Computed values

formula & symmetry & case & measured & functional & remark & result \\
\hline
ZB InP & - & under biaxial strain of +2% in the (111) plane & unstrained InP (F-43m): volume 25.27 Å³/atom (diffraction) & PET-OMat-S (machine-learned potential) & - & V/N 27.2 Å3/atom \\
B19 MoIr & Pmma & - & - & DFT-PBEsol & without LO-TO splitting & highest phonon wavenumber at q = 0 (without LO–TO splitting) 227 cm-1 \\
HfZr$_2$N$_3$ & P-3m1 & - & - & PET-OMat-S (machine-learned potential) & - & shear modulus (VRH average) 131.8 GPa; Hill-averaged Young's modulus 334.2 GPa; elastic stiffness c11 407.5 GPa; elastic stiffness c12 143.9 GPa; elastic stiffness c13 172.0 GPa; elastic stiffness c33 372.3 GPa \\
Ag$_2$InGa & P4/mmm & fixed Ag$_2$InSn cell & - & DFT (LDA) & - & density of states N(E) averaged over approximately E$_F$ ± 0.2 eV 0.347 states/eV per atom; average band velocity magnitude at E$_F$ 11.53 10⁵ m/s \\
LiZnPS$_4$ & I-4 & under an applied pressure of 3 GPa & - & DFT-PBEsol & without LO-TO splitting & highest phonon wavenumber at q = 0 (without LO–TO splitting) 560 cm-1 \\
ZrNbCN & P3m1 & on the lattice of VNbCN & - & DFT-PBE & - & density of states N(E) averaged over approximately E$_F$ ± 0.2 eV 0.206 states/eV per atom; average band velocity magnitude at E$_F$ 5.406 10⁵ m/s \\
cubic TiC & - & - & volume 10.13 Å³/atom (diffraction) & DFT-PBE & - & V/N 10.2 Å3/atom \\
CSi7 & P3m1 & - & - & DFT-PBEsol & - & density of states N(E) averaged over approximately E$_F$ ± 0.2 eV 0.117 states/eV per atom; shear modulus (VRH average) 58.79 GPa; Hill-averaged Young's modulus 147.8 GPa; elastic stiffness c11 168.0 GPa; elastic stiffness c12 63.97 GPa; elastic stiffness c13 49.09 GPa \\
AlB2-type HfB2 & P6/mmm & - & - & DFT-PBEsol & - & density of states N(E) averaged over approximately E$_F$ ± 0.2 eV 0.100 states/eV per atom; Drude ħω_p (rms average over x, y and z) 4.699 eV; in-plane Drude plasma frequency 4.807 eV; unscreened plasma frequency along c 4.475 eV; mean ρ$_0$ × λ over crystal directions 22.07 10⁻¹⁶ Ω m²; basal-plane resistivity scaling figure of merit (ρ$_{0λ}$) 21.01 10⁻¹⁶ Ω m² \\
fluorite-type CoSi2 & Fm-3m & -3% uniaxial strain along [001], other dimensions held & - & GFN1-xTB (tight binding) & - & energy relative to the unstrained structure 9.022 meV/atom; uniaxial stress (+ tensile, − compressive) -7.615 GPa \\
hexagonal GaN & - & under biaxial strain of -2% in the (0001) plane & unstrained GaN (P63mc): volume 11.52 Å³/atom (diffraction) & SCAN & - & V/N 11.1 Å3/atom \\
TaNbGe$_2$ & P-6m2 & - & - & PET-MAD-S 1.6 (machine-learned potential) & without LO-TO splitting & highest phonon wavenumber at q = 0 (without LO–TO splitting) 321 cm-1 \\
MgGeO$_2$ & R-3m & - & - & DFT-PBEsol & - & formation energy -1.67 eV/atom \\
fluorite-type SrF$_2$ & - & under biaxial strain of +1.5% in the (110) plane & unstrained SrF2 (fluorite, Fm-3m): highest zone-centre phonon 383 cm⁻¹ (300 K) & DFT-PBEsol & without LO-TO splitting & highest phonon wavenumber at q = 0 (without LO–TO splitting) 283 cm-1 \\
TiSiC$_2$ & P3m1 & - & - & PET-MAD-S 1.6 (machine-learned potential) & - & formation energy -0.28 eV/atom \\
TiAgIr$_2$ & P4/mmm & - & - & PET-OMAD-S (machine-learned potential) & - & formation energy -0.31 eV/atom \\
NbSiAs & P4/nmm & under biaxial strain of -1% in the (001) plane & - & DFT (r2SCAN) & - & product of resistivity and electron mean free path along the c direction 81.68 10⁻¹⁶ Ω m²; energy relative to the unstrained structure 3.604 meV/atom; ⟨σ$_∥$⟩ (tension positive) -3.649 GPa \\
IrO$_2$ & P4$_2$/mnm & under an applied pressure of 3 GPa & - & DFT (r2SCAN) & - & product of resistivity and electron mean free path along the c direction 15.95 10⁻¹⁶ Ω m² \\
scheelite SrWO4 & I41/a & - & - & DFT (LDA) & - & V/N 13.7 Å3/atom \\
Li2AuGa & F-43m & - & - & DFT-PBEsol & - & bulk modulus K 70 GPa \\
rutile MgF2 & P42/mnm & at 6 GPa & MgF2 (P42/mnm) at ambient pressure: band gap 12.0 eV & hybrid DFT (HSE06) & - & theoretical minimum direct energy gap 9.789 eV \\
ScAuGe & P6$_3$mc & under biaxial strain of -0.5% in the (0001) plane & - & DFT-PBEsol & - & out-of-plane strain normal to (0001) 0.392 % \\
breithauptite (NiSb) & P63/mmc & - & - & DFT-PBEsol & - & mean ρ$_0$ × λ over crystal directions 9.689 10⁻¹⁶ Ω m²; basal-plane resistivity scaling figure of merit (ρ$_{0λ}$) 9.429 10⁻¹⁶ Ω m²; product of resistivity and electron mean free path along the c direction 10.25 10⁻¹⁶ Ω m²; Poisson's ratio (Voigt–Reuss–Hill average) 0.309; polycrystalline longitudinal elastic wave velocity v$_l$ 4.805 km/s; speed of sound (shear waves, polycrystal) 2.524 km/s \\
Ag$_2$Sn & R-3m & - & - & DFT (r2SCAN) & doubtful & average band velocity magnitude at E$_F$ 11.63 10⁵ m/s \\